SrP₃ (C2/m); r²SCAN; density 3.36 g/cm³; energy above competing phases -30 meV/atom; cohesive energy 3.77 eV/atom
WSbAsSe₂ (P312); optB88-vdW; volume 26.3 Å³/atom
TiSiS (P4/nmm); r²SCAN; density 4.02 g/cm³; energy above competing phases 40 meV/atom; cohesive energy 5.17 eV/atom; states at Fermi level 0.22 per eV per atom
Li₂SrGeO₄ (P3₁21); r²SCAN; formation energy -2.44 eV/atom
KPdAs₂ (P2/m); r²SCAN+rVV10; volume 24.5 Å³/atom
TaMo₂B₂ (P4/mbm); LDA; formation energy -0.50 eV/atom
BaScHf₂N₄ (R3̄m); r²SCAN; bulk modulus 182 GPa
Tl₂Si₄O₉ (P6₃/m); HSE; computed least direct gap 4.48 eV
CsLiCa₂Tc₂O₁₀ (P4/nmm); r²SCAN; volume 16.7 Å³/atom
Nb₄₀W₈Os₁₆O (P4̄m2), non-spin-polarized; r²SCAN; formation energy -0.28 eV/atom
TbLuBr₃ (Pbam); r²SCAN+rVV10; formation energy -1.69 eV/atom
AgInTe2 (I-42d); r²SCAN+rVV10; bulk modulus 45 GPa; vs expt.: bulk modulus 34.01 GPa (powder)
Na₂ZnTiS₄(001) surface (I4̄); r²SCAN; surface energy 0.42 J/m2
CeAl₄ (Imma); r²SCAN; volume 20.0 Å³/atom
Bi₂Ge₂O₇ (C2/m); HSE; least vertical distance from the electrons' band to the next, near its edge, in HSE06, up to 5 eV 1.55 eV
Li₂O (Pnma); TASK; computed excess of the least direct gap over the band gap in TASK 0.00 eV
Ba₂LaReO₆ (C2/m); r²SCAN; formation energy -2.83 eV/atom
Mg₁₃TeS₁₂(001) surface (C2/m); r²SCAN (remark: may be polar); surface energy 1.09 J/m2
NaYPt6Au2B2 (P6/mmm), (10-11) surface; r²SCAN; surface energy 1.38 J/m2
Sr₃SnS (Pnma); r²SCAN+rVV10; volume 35.1 Å³/atom
cubic SrF2 (Fm-3m); DD-RSH-CAM with spin-orbit coupling; computed band gap 13.04 eV
K3Al12O4N10 (I-4m2); r²SCAN+rVV10; volume 12.1 Å³/atom
LiSr₁₅(O₂)₁₆ (Cm); r²SCAN0; computed band gap 2.98 eV
Li₃Ti₃Ta₅Ir₈Si₈ (Amm2); an optimally tuned hybrid with spin-orbit coupling; computed band gap 1.03 eV
CdSiTe₃ (I4̄2d); r²SCAN+rVV10; computed least direct gap 1.68 eV
ZrSiS (P4/nmm); GGA-PBEsol; volume 16.6 Å³/atom; vs expt.: volume 16.95 Å³/atom (diffraction)
CoSn₂(101) surface (I4/mcm); r²SCAN; work function 4.33 eV
KNbO₂ (Cm); r²SCAN; formation energy -2.22 eV/atom
MgIn₂Te₄ (P4̄2c); r²SCAN+rVV10; formation energy -0.60 eV/atom
Ag3Po2 (Pmma); r²SCAN; computed band gap 0.00 eV
ScFeRh₂ (Fm3̄m); r²SCAN; largest atomic moment 3.53 μB; magnetisation 0.90 T; size of the spin polarisation at Fermi level 57 %; lead of parallel spins over the best other order 123.5 meV per magnetic atom
Li3VO4 (Pmn21); a fit to the RPA's screening (on r²SCAN's bands); inverse range of the screening 1.35 Å⁻¹